formula & symmetry & system & method & remark & result & experimental value \\
\hline
tetragonal terbium tetraboride & No. 127 & - & r2SCAN+D3 & - & elastic modulus C33 468 GPa; elastic modulus C44 123 GPa; elastic modulus C66 144 GPa & - \\
tongbaite (chrome carbide) & - & - & r2SCAN0 & - & a-axis length 5.912 Å; length of lattice vector b 2.874 Å; c-axis lattice parameter 11.633 Å & a = 5.533, b = 2.829, c = 11.472 Å (diffraction, on the paper's own axes) \\
NbFeSb & F-43m & - & vdW-DF2 & - & bulk modulus B 133 GPa & - \\
hcp Zn & P63/mmc & - & r2SCANh & without LO-TO splitting & highest-frequency Γ mode without LO–TO splitting 132 cm^-1 & highest zone-centre phonon = 4.57 THz, or 152 cm⁻¹ (hcp, 80 K, Γ3+ mode) \\
FeTe2O5Br & P21/c & - & B3LYP & - & calculated Eg 2.88 eV & - \\
triclinic Nb2S11Tl4 & No. 2 & - & HSE06+D3 & - & cell volume per atom 24.4 Å³/atom & volume = 25.44 Å³/atom (diffraction) \\
tetragonal Br6TeTl2 & No. 128 & structure relaxed with r2SCAN+rVV10 & HISS & - & calculated Eg 2.84 eV & optical gap = 2.06 eV (optical) \\
orthorhombic magnesium indium sulfide & No. 74 & structure from r2SCAN relaxation & HISS & - & calculated minimum direct energy gap 2.47 eV & - \\